Simulation summary

Formula & Symmetry & Case & Functional & Atomic volume [A^3/atom] & measured \\
\hline
AgScSe$_{2}$ & #166 & - & GGA-PBEsol & 21.1 & - \\
ordered NbPdSi$_{0.75}$Ge$_{0.25}$ & #6 & [010] axis strained uniaxially by -2.4% & r2SCAN meta-GGA & 15.2 & - \\
BiLuO$_{6}$Sr$_{2}$ & #12 & (010) plane strained biaxially by +0.8% & GGA-PBEsol & 14.7 & - \\
LiCoC4O4 & P-43m & - & PET-OMat-S (machine-learned potential) & 17.9 & - \\
C$_{2}$CaCoOs & #119 & - & HISS & 12.9 & - \\
americium dioxide (AmO$_{2}$) & #136 & - & GGA-PBEsol & 14.6 & AmO2 (Fm-3m): volume = 12.95 Å³/atom (diffraction) \\
C6F6 & P21/c & - & r²SCAN+D3(BJ) & 11.9 & C6F6 (I41/a): volume = 12.62 Å³/atom (125 K, diffraction) \\
Ag$_{3}$Au$_{4}$Pd & #139 & (001) plane strained biaxially by +2.4% & r2SCAN meta-GGA & 17.2 & - \\
molybdenum (Mo) & #227 & - & DFT-LDA & 15.6 & Mo (Im-3m): volume = 15.58 Å³/atom (diffraction) \\
CAuClSe & Cmcm & - & HSE06+D3 & 29.5 & - \\
Ag$_{3}$Nb$_{5}$ & #12 & - & r2SCAN meta-GGA & 17.8 & - \\
Cl$_{6}$NS$_{2}$Sb & #71 & P = 8 GPa & r²SCAN+D3(BJ) & 20.0 & Cl6NS2Sb (Immm) at ambient pressure: volume = 26.22 Å³/atom (diffraction) \\
Ruddlesden-Popper Ba$_{4}$S$_{10}$Zr$_{3}$ & #139 & [110] axis strained uniaxially by +1.5% & r²SCAN+SOC & 26.7 & - \\
indium(III) antimonide (InSb) & #136 & - & r2SCAN meta-GGA & 37.2 & InSb (F-43m): volume = 34.12 Å³/atom (diffraction) \\
C18H14N2O2Se2 & P21/c & - & r²SCAN+D3(BJ) & 10.0 & - \\
Cl$_{6}$CsInPb & #149 & (0001) plane strained biaxially by -1.5% & MACE-MPA-0 (machine-learned potential) & 39.2 & - \\